1. BaAg2O2 (space group No. 141): HSE06 lowest zone-center optical phonon frequency (negative if imaginary) -31.27 1/cm
2. vanadium (space group No. 227): AM05 near-Fermi-level density of states (DOS, window half-width ≈ 0.2 eV) 1.426 states/eV per atom
3. CrSiTe3 (space group R-3), +1.6% uniaxial strain along [1-100]: HISS largest on-site spin moment 3.534 μB [expt.: unstrained CrSiTe3 (rhombohedral van der Waals layered, R-3): ordered moment 2.8 μB (single crystal, for Cr, 2 K, isothermal magnetization)]
4. MoSbAs (space group No. 36): PET-MAD-S 1.6 (machine-learned potential) modulus of rigidity (Hill average) 97.76 GPa, Hill-averaged Young's modulus 234.1 GPa, Voigt-Reuss-Hill Poisson ratio ν_VRH 0.197, longitudinal sound speed in the polycrystalline material 5.598 km s⁻¹, transverse acoustic velocity vT in polycrystalline form 3.438 km s⁻¹, θD from elastic constants 419.1 K
5. LaBiAl2O6 (space group No. 146): CAM-B3LYP+SOC (remark: without LO-TO splitting) top zone-centre optical mode 768 1/cm
6. CrCo3 (space group No. 221): PBEsol (remark: doubtful: a reported test of magnetic order or of stability may not show what is said of it) net magnetic moment μ 0.05 μ_B/atom
7. strontium dialuminate (space group No. 15), (001)-plane biaxial strain: -1%: r2SCAN lattice parameter a 12.93 Å, lattice parameter b 8.939 Å, unit-cell parameter c 5.572 Å, calculated density 3.296 g/cm³, avg. NN distance rNN 1.803 Å, shortest Sr–neighbor distance in the first coordination shell 2.519 Å [expt.: SrAl4O7 (C2/c): a = 13.039, b = 9.011, c = 5.536 Å (crystal structure refinement, on the paper's own axes); SrAl4O7 (β, orthorhombic, Cmme): density 4.84 g/cm³ (single crystal, X-ray density, phase prepared at high pressure)]
8. Ba2N2Cl (space group C2/c): HSE06 (remark: doubtful: a missing or small moment may come from starting with too little spin, or none) near-Fermi-level density of states (DOS, window half-width ≈ 0.2 eV) 0.139 states/eV per atom
9. Ni2AgAl3 (space group No. 65): MACE-MPA-0 (machine-learned potential) (remark: without LO-TO splitting) top zone-centre optical mode 336 1/cm
10. InGa5Sb6 (space group No. 115): HSEsol calculated smallest direct gap 0.520 eV
11. CaIn3 (space group No. 221): PBEsol+D3(BJ) mean atomic volume 23.4 Å³ per atom
12. Lu3Ni2O6 (space group No. 139), fixed La3Ni2O6 cell: HSE06 (remark: doubtful) net magnetic moment μ 0.09 μ_B/atom
13. Nb2TaRh (space group No. 123): r2SCAN near-Fermi-level density of states (DOS, window half-width ≈ 0.2 eV) 0.861 states/eV per atom, average Fermi velocity 3.866 10⁵ m/s, isotropically averaged Drude plasma energy 5.265 eV, in-plane Drude plasma frequency 5.556 eV, unscreened plasma frequency along c 4.630 eV, mean ρ0 × λ over crystal directions 8.710 10⁻¹⁶ Ω m²
14. Al5P2As3 (space group I-4m2), -2% biaxial strain in the (110) plane: r2SCAN out-of-plane strain normal to (110) 1.876 %
15. Mg3Zn3Se5Te (space group No. 156): HSE06 calculated smallest direct gap 1.731 eV, hole effective mass (harmonic mean over directions) 0.358 m_0
16. Na2LaSbTe4 (space group No. 10): r2SCAN+D3(BJ)-ATM (remark: doubtful) electron band mass 0.25 m_0
17. InGa3TeSe3 (space group No. 8): HSE06+D3(BJ) hole effective mass (harmonic mean over directions) 0.252 m_0, modulus of rigidity (Hill average) 20.52 GPa, Hill-averaged Young's modulus 51.03 GPa, Voigt-Reuss-Hill Poisson ratio ν_VRH 0.244
18. Y6Co4NiPd (space group No. 139), under uniaxial strain of +2.4% in the [100] direction, other dimensions fixed: HSE06 net magnetic moment μ 0.22 μ_B/atom
19. NbAl2Mn3 (space group No. 123): HSE06 mean atomic volume 16.0 Å³ per atom
20. Rh3Ag2Sb (space group P-3m1), +2.4% biaxial strain in the (0001) plane: LDA near-Fermi-level density of states (DOS, window half-width ≈ 0.2 eV) 0.969 states/eV per atom
21. YIrH6 (space group R-3m): PET-OMat-S (machine-learned potential) (remark: without LO-TO splitting) top zone-centre optical mode 2172 1/cm
22. Mg4PdAg2 (space group No. 166): rev-vdW-DF2 (remark: doubtful: it includes the strain energy of another functional's geometry) E_form -0.33 eV/atom
23. WRh (space group P4/nmm): PET-OMAD-S (machine-learned potential) mean atomic volume 14.6 Å³ per atom
24. Cs2NbOF5 (space group No. 107): r2SCAN+D3(BJ)-ATM lowest zone-center optical phonon frequency (negative if imaginary) 40.01 1/cm, one-third of the trace of the high-frequency dielectric tensor 2.206, n∞ (orientational average) 1.485, Δn (ne − no) 0.038